We ran DFT-PBEsol on double perovskite Sr2NiWO6 (I4/m) and found that its unit cell dimension a is 5.517 angstrom and its cell parameter along the c axis is 7.914 angstrom. In the lab, it shows a = 5.564, c = 7.902 Å (292 K, powder XRD).
We ran DFT-PBEsol on the neutral nitrogen self-interstitial (N(i)) in GeSi2N4 (Cc) (28-atom supercell) and found that its maximum host-atom displacement is 0.709 angstrom.
When a neutral Se vacancy in rock-salt LaSe (Fm-3m) (32-atom cell, La-rich) is calculated with rev-vdW-DF2 (remark: doubtful: it includes the strain energy of another functional's geometry), the defect formation enthalpy ΔH_f is 0.35 eV.
We ran DFT-r2SCAN on a neutral Si-on-Ge antisite in GeSi4 (R-3m) (30-atom cell, Ge-rich) (remark: doubtful: it includes the strain energy of another functional's geometry) and found that its defect formation enthalpy ΔH_f is -0.03 eV.
When AlBAs2 (P-4m2) is calculated with DFT-PBE, the polycrystalline shear modulus in the Voigt-Reuss-Hill approximation is 61.26 GPa, the polycrystalline Young's modulus (Hill) is 149.4 GPa, the maximum zone-centre vibrational frequency of the computational cell is 591.6 cm⁻¹, the Hill-averaged Poisson ratio is 0.220, the polycrystalline longitudinal sound velocity is 6.371 km/s and the transverse elastic wave velocity in the polycrystal is 3.818 km/s.
We ran PBE+D3(BJ) on a sheet of InSbSeTe2 (R3m) (3 layers) (remark: doubtful) and found that its workfunction is 4.86 eV.
We ran DFT-HSE06 on the neutral cadmium self-interstitial (Cd(i)) in wurtzite CdS (P63mc) (36-atom supercell) (remark: doubtful: the step to a band edge, which was taken from another method's bands, may not hold here) and found that its computed E_LUMO − E_HOMO is 0.421 eV.
When the (100) facet of monoclinic CoGe (C2/m) (17.1 Å slab) is calculated with DFT-PBEsol, the density of states N(E) averaged over approximately E_F ± 0.2 eV is 0.699 states/eV per atom.
We ran DFT-PBE on the (100) facet of In3Ga2As5 (I-4m2) (4.3 Å slab) and found that its electron affinity (EA) is 3.97 eV.
We ran DFT-PBEsol on a germanium substitutional on phosphorus (Ge(P)) in CaCuP (P63/mmc) (1/8 substitution) and found that its density of states N(E) averaged over approximately E_F ± 0.4 eV is 0.153 states/eV per atom.
When the (11-20) facet of MgZnO2 (R3m) (6.4 Å slab) is calculated with AM05 (remark: doubtful: it includes the strain energy of another functional's geometry), the specific surface energy is 1.34 J m⁻².
We ran PBE0@PBE on a (001)-cut slab of SrS (t ≈ 12 Å, outermost Sr atoms replaced with Ba) and found that its computed E_g is 3.92 eV.
When the (100) facet of MgSiO3 (C2/m) (15.5 Å slab) is calculated with DFT-PBEsol, the computed E_g is 3.31 eV. In the lab, bulk MgSiO3 (enstatite, Pbca) shows a band gap of 8.8 eV (300 K, normal-incidence specular reflectance).
When a neutral silicon vacancy (V(Si)) in FeB-type HfSi (32-atom supercell) is calculated with optB88-vdW, the density of states N(E) averaged over approximately E_F ± 0.4 eV is 0.416 states/eV per atom.
We ran DFT-r2SCAN on a neutral N vacancy (site 2 of 4) in YSc5N6 (P2/m) (24-atom cell) and found that its computed maximum gap around the Fermi energy is 0.491 eV and its computed E_LUMO − E_HOMO is 0.000 eV.
We ran EAM (force field) on the (0001) facet of Fe3Co2 (R-3m) (4.1 Å slab) and found that its specific surface energy is 2.19 J m⁻².